DFT results

PBEsol run on cubic MgBe3Se4 (P-43m) finished: volume = 19 Å³ per atom
r2SCAN run on triclinic C8H6N2O2Se4 (P-1), at 1.5 GPa (remark: doubtful) finished: electron effective mass = 0.50 electron masses
LDA run on tetragonal UFe2P2 (P4/nmm) finished: magnetic moment = 0.0 μB per atom
r2SCAN run on cubic SnO2 (tin dioxide) (Fd-3m) finished: volume = 15 Å³ per atom; vs experiment: SnO2 (P42/mnm): volume 11.92 Å³/atom (diffraction)
PBEsol+DMFT run on MnGe (P6/mmm) finished: calculated band gap = 0.0 eV; vs experiment: MnGe (P213): band gap 0 eV (a metal, no gap)
r2SCAN run on CaPdPb4 (Cmcm) finished: calculated band gap = 0.0 eV
SevenNet-l3i5 (machine-learned potential) run on monoclinic BaZrS4 (C2/c) finished: shear modulus (Hill average) = 7.43 GPa, Young's modulus (Hill average) = 20.28 GPa, Poisson's ratio (Hill average) = 0.365, longitudinal speed of sound in a polycrystal = 3.317 km/s, transverse speed of sound in a polycrystal = 1.531 km/s, elastic Debye temperature = 163.2 K
HSE06 run on orthorhombic RbZnAuTe2 (Cmme), -2.4% biaxial strain in the (010) plane finished: calculated smallest direct gap = 2.575 eV, energy relative to the unstrained cell = 3.941 meV/atom, mean in-plane stress, positive in tension = -0.754 GPa
OFR2 run on orthorhombic HfRh5 (Cmmm), at 4 GPa finished: density of states within about 0.2 eV of the Fermi level = 1.101 states/eV per atom
r2SCAN+D3(BJ) run on monoclinic Ga2SeS (P21/m) finished: volume = 23 Å³ per atom
PBEsol+DMFT run on SrCuMnGe2 (I-4m2), +2% uniaxial strain along [001] finished: largest lasting moment of a d shell in the paramagnet = 3.138 μB, largest instantaneous moment of a d shell = 3.370 μB
r2SCAN+D3(BJ) run on orthorhombic Cu2Te (copper(I) telluride) (Cmcm) finished: volume = 19 Å³ per atom
r2SCAN run on tetragonal SrCuSn2Ge (I4mm) finished: density of states within about 0.2 eV of the Fermi level = 0.224 states/eV per atom
HISS run on Hf4Zr2CoBi2 (Amm2) finished: calculated band gap = 0.0 eV
HSE06+D3(BJ) run on ZnSb2Te (R3m) finished: formation energy = -0.1 eV per atom
LDA run on LiBi4Nb3O14 (C2/c) finished: hole mass (harmonic mean over directions) = 1.265 m_e
rev-vdW-DF2 run on monoclinic AuCl3 (gold(III) chloride) (P21/c), -0.5% biaxial strain in the (001) plane finished: electron effective mass = 1.76 electron masses
HSE06 run on rhombohedral B3N2As (R32) finished: calculated smallest direct gap = 2.483 eV
PBEsol run on monoclinic Hf2ZrTiO8 (C2/m), +0.5% biaxial strain in the (001) plane finished: volume = 12 Å³ per atom
TASK run on magnesium metasilicate post-perovskite (Cmcm), at 3 GPa finished: calculated smallest direct gap = 7.774 eV; vs experiment: MgSiO3 (enstatite, Pbca) at ambient pressure: band gap 8.8 eV (300 K, normal-incidence specular reflectance)
PBEsol run on tetragonal AgInSnTe4 (I-4) finished: hole mass (harmonic mean over directions) = 0.111 m_e
PBEsol run on tetragonal URuAl5 (P4/mmm) (remark: not the ground state) finished: lowest optical phonon at the zone centre (negative if imaginary) = 144.3 cm⁻¹
MS1 run on hexagonal Ti4CdSiC2 (P-6m2) finished: density of states within about 0.2 eV of the Fermi level = 0.402 states/eV per atom
HSE06 run on tetragonal La2ZrN2Se2 (I4/mmm) finished: calculated band gap = 1.6 eV